Simulation summary

compound & space group & method & volume [Å³ per atom] & expt. \\
\hline
NaH$_2$AsO$_4$·H$_2$O & P2$_1$/m, no. 11 & r²SCAN+rVV10 & 10.0 & volume = 10.66 Å³/atom (diffraction) \\
hexagonal FeInO$_3$ & P6$_3$/mmc, no. 194 & r²SCAN+rVV10 & 11.6 & volume = 11.67 Å³/atom (296 K, diffraction) \\
Sr$_7$Cu$_{16}$NbO$_{24}$ & P1, no. 1 & r²SCAN+U & 13.2 & - \\
Ba6Ga2O8(O2) & I4/m & r2SCAN & 17.9 & - \\
MgAl$_2$Se$_2$S$_2$ & R$\bar{3}$m, no. 166 & r2SCAN & 22.5 & - \\
SrZnSnSe4 & Fdd2 & r²SCAN+rVV10 & 27.9 & - \\
Cu2Al2TeS3 & C2 & r2SCAN & 20.4 & - \\
ordered Ga$_2$Ge$_{0.875}$Si$_{0.125}$S & I$\bar{4}$, no. 82 & r²SCANh & 21.9 & - \\
NaSCN & Pnma, no. 62 & r2SCAN & 18.7 & volume = 19.36 Å³/atom (diffraction) \\
HfZr$_2$Mn$_8$Al & Cm, no. 8 & r2SCAN & 16.0 & - \\
Y$_3$AlO$_6$ & Cmc2$_1$, no. 36 & r2SCAN & 13.0 & - \\
YNi$_2$Al$_3$ & P6/mmm, no. 191 & r2SCAN & 15.7 & - \\